Simulation summary

r2SCANh gives zinc-blende ZnSe [F-43m] an E_f of -0.9 eV per atom. When it is measured, the formation enthalpy is -160 kJ/mol (298 K, thermochemical tables). HSE predicts that Hf₂LuO₈Ta [I4̄2m, No. 121] has a calculated min. direct gap of 6.10 eV. r²SCAN gives GaLi₃ [Fm3̄m, No. 225] an E_f of -0.2 eV per atom. r²SCAN gives the B₂CIr₂Y(110) surface [I4/mmm, No. 139] a surface energy per unit area of 1.9 J m-2. GGA-PBE predicts that S₄Sc₅Sn [R3̄m, No. 166] has a D_calc of 4.10 g cm⁻³, a decomposition energy (negative if stable) of 26 meV per atom, a cohesive energy of the solid of 5.23 eV per atom and a total density of states (TDOS) at EF of 0.57 per eV per atom. r2SCAN+rVV10 gives ordered Mg₀.₈Zn₀.₂S [R3̄m, No. 166] a mean atomic volume of 17 Å^3/atom. HSE predicts that BaO₆PoRa₂ [C2/m, No. 12] has a mean atomic volume of 18 Å^3/atom. GGA-PBE gives As2O3 [P-421c] an E_f of -1.2 eV per atom. Experiment gives As2O3 (phase not stated) a formation enthalpy of -157 kcal/mol (298 K).